Simulation summary

DFT (PBEsol) run on Bi₂Mg₃ (P3̄m1), with the lattice vectors of Mg₃Sb₂ finished: average distance from each atom to its closest neighbor = 2.899 Å, average distance from the Bi site to its 7 nearest neighbors = 2.957 Å
MACE-MPA-0 (machine-learned potential) run on GeSi₂N₄ (Pm), -1.5% biaxial strain parallel to (100) finished: energy difference ΔE with respect to the unstrained lattice = 6.628 meV/atom, average in-plane normal stress (+ tensile, − compressive) = -6.404 GPa
MACE-MPA-0 (machine-learned potential) run on SnZrSr₂O₆ (C2/m) finished: G_VRH = 75.48 GPa, VRH Young's modulus = 193.0 GPa, Voigt-Reuss-Hill Poisson ratio ν_VRH = 0.279, longitudinal acoustic velocity (polycrystalline average) = 6.573 km/s, polycrystalline shear wave velocity = 3.642 km/s, Debye characteristic temperature from elastic data = 500.7 K
MACE-MPA-0 (machine-learned potential) run on Al₄Ga₄N₅P₃ (Pm), ε_[001] = -2.25%, uniaxial finished: V/N = 14.1 Å3/atom
revPBE run on rock-salt TiN finished: C44 = 161.6 GPa, Voigt-Reuss-Hill Poisson ratio ν_VRH = 0.223, longitudinal acoustic velocity (polycrystalline average) = 9.853 km/s, polycrystalline shear wave velocity = 5.880 km/s, Debye characteristic temperature from elastic data = 907.1 K [experiment: C44 170 GPa (cubic), Poisson's ratio 0.25, longitudinal speed of sound 9.4 km/s (Brillouin scattering), transverse speed of sound 5.72 km/s (Brillouin scattering), Debye temperature 636 K (rock-salt (B1))]
PBE+D3(BJ) run on ZrReS3Te (P3m1), +1.2% biaxial strain in the (0001) plane finished: electronic DOS in a window of about ±0.2 eV centered on the Fermi energy = 0.795 states/eV per atom, energy difference ΔE with respect to the unstrained lattice = 1.959 meV/atom, average in-plane normal stress (+ tensile, − compressive) = 1.672 GPa
DFT (PBEsol) run on TiSi2O6 (C2), +0.5% biaxial strain in the (100) plane (remark: doubtful) finished: effective mass of electrons = 5.36 m_e
DFT (PBEsol) run on HAlO₂ (Pmn2₁) (remark: without LO-TO splitting) finished: maximum zone-center phonon frequency (no LO-TO splitting) = 2200 cm⁻¹ [experiment: HAlO2 (boehmite, orthorhombic, Cmc21): highest zone-centre phonon 3290 cm⁻¹ (powder, 300 K, FTIR)]
r2SCAN+rVV10 run on Pb2ZrTiO6 (I4mm) (remark: doubtful: it relaxed to a cell whose proportions differ from the given one's by over 8%) finished: V/N = 13.4 Å3/atom
PBE+U run on NiFeO₂F₂ (Pc) finished: V/N = 11.1 Å3/atom
DFT (PBE) run on GeSnSe₄, ultrathin sheet, with the lattice vectors of ZrSnSe₄ finished: CBM depth below vacuum = 5.77 eV
DFT (r2SCAN) run on rutile PdF₂ (P4₂/mnm) finished: DOS at EF = 0.821 states/eV per atom
PET-OMat-S (machine-learned potential) run on AlInSb₂ (R3m), shear strain of +2.25% between the [112̄0] and [0001] directions (remark: without LO-TO splitting) finished: maximum zone-center phonon frequency (no LO-TO splitting) = 295 cm⁻¹
DFT (r2SCAN) run on Ta₂O₅ (Cmmm), ε_[100] = +1.6%, uniaxial finished: unit-cell parameter a = 3.907 Å, b = 12.95 Å, c-axis lattice parameter = 3.862 Å, ρ_calc = 7.511 g/cc, average distance from each atom to its closest neighbor = 1.942 Å, smallest first-neighbour distance of oxygen = 1.903 Å [experiment: unstrained Ta2O5 (orthorhombic): density 8.02 g/cm³ (theoretical density)]
DFT (PBE) run on rock-salt SrTe (Fm3̄m), +2.4% strain along the [001] axis, no transverse cell relaxation finished: static k value = 12.6
DFT (r2SCAN) run on PbZrN2 (P4/nmm) finished: V/N = 16.4 Å3/atom